Computed values

Q: What does r2SCAN+rVV10 give for Ge3Si (P3m1)?
A: The formation energy per atom is 0.03 eV/atom.

Q: What does PBE+U give for Ca2YFe3O8 (calcium yttrium iron oxide) (P4/mmm)?
A: The formation energy per atom is -2.56 eV/atom.

Task: estimate the r2SCAN+rVV10 result for ZrTaVSi6 (zirconium tantalum vanadium silicide) (P2) (remark: doubtful: it includes the strain energy of another functional's geometry).
Answer: formation energy per atom -0.46 eV/atom

Q: What does DFT-PBEsol give for ThFe2 (Fd-3m) (spins ferromagnetic)?
A: The formation energy per atom is -0.06 eV/atom.

Task: estimate the MS2 result for ThRu2Ga2 intermetallic (I4/mmm).
Answer: formation energy per atom -0.52 eV/atom

Q: What does optB88-vdW give for Pb5S2SeTe2 (I4mm)?
A: The formation energy per atom is -0.55 eV/atom.

Q: What does MACE-MPA-0 (machine-learned potential) give for TiTaRuCo5 intermetallic (Pmm2)?
A: The formation energy per atom is -0.23 eV/atom.

Q: What does PET-OMAD-S+D3(BJ) (machine-learned potential) give for NaTaSeS (P-6m2)?
A: The formation energy per atom is -1.20 eV/atom.

Task: estimate the PBEsol+D3(BJ) result for α-cristobalite SiO2 (P41212).
Answer: formation energy per atom -2.88 eV/atom
In experiments on it, the formation enthalpy is -909.5 kJ/mol (α-cristobalite, 298 K).

Task: estimate the optB86b-vdW result for SbBN2 (P-6m2).
Answer: formation energy per atom 1.44 eV/atom

Q: What does SCAN give for ScLuIn2O6 (I-42m) (remark: doubtful: it includes the strain energy of another functional's geometry)?
A: The formation energy per atom is -2.36 eV/atom.

Q: What does DFT-PBEsol give for L12 CuAu3?
A: The formation energy per atom is -0.03 eV/atom.
When CuAu3 (phase not stated) is measured, the formation enthalpy is -16.1 kJ/mol (298 K).

Q: What does DFT-PBEsol give for GaAlSe3 (gallium aluminum selenide) (Pmn21)?
A: The formation energy per atom is -0.55 eV/atom.

Task: estimate the DFT-PBEsol result for Cu4Cl3Br (P4/mmm).
Answer: formation energy per atom 0.04 eV/atom

Q: What does DFT-PBEsol give for B20 MnSi?
A: The formation energy per atom is -0.55 eV/atom.
In the lab, it shows a formation enthalpy of -58.8 kJ/mol (298 K).

Q: What does DFT-PBEsol give for Ru2FeSn intermetallic (Fm-3m)?
A: The formation energy per atom is 0.02 eV/atom.

Task: estimate the DFT (LDA) result for KYTi2O6 (potassium yttrium titanium oxide) (P4/mmm) (remark: doubtful: it includes the strain energy of another functional's geometry).
Answer: formation energy per atom -3.36 eV/atom

Task: estimate the DFT-r2SCAN result for Ru2Si (Pnma) (remark: doubtful: it includes the strain energy of another functional's geometry).
Answer: formation energy per atom -0.40 eV/atom

Task: estimate the PET-OMat-S (machine-learned potential) result for AuScSSe (R3m).
Answer: formation energy per atom -0.88 eV/atom

Task: estimate the vdW-DF-cx result for Cu2Sb (copper antimonide) (P4/nmm) (remark: doubtful: it includes the strain energy of another functional's geometry).
Answer: formation energy per atom 0.08 eV/atom
Experimentally, Cu2Sb (P4/nmm) has a formation enthalpy of -12 kJ/mol (thermochemical compilation).

Task: estimate the DFT-PBE result for La2Zn17 intermetallic (R-3m).
Answer: formation energy per atom -0.26 eV/atom
When it is measured, the formation enthalpy is -473 kJ/mol (give or take 0.036, at 298 K, by solution calorimetry in tin).

Q: What does PET-OMAD-S+D3(BJ) (machine-learned potential) give for Hg3Se2Te (P63mc)?
A: The formation energy per atom is -0.09 eV/atom.

Task: estimate the DFT-PBEsol result for rutile VO2 (P42/mnm) (started as rutile) (remark: doubtful: it includes the strain energy of another functional's geometry).
Answer: formation energy per atom -2.44 eV/atom
In the lab, it shows a formation enthalpy of -713 kJ/mol, or -2.46 eV/atom (tetragonal).

Task: estimate the PET-OMat-S (machine-learned potential) result for Al2PSb (Cm).
Answer: formation energy per atom 0.00 eV/atom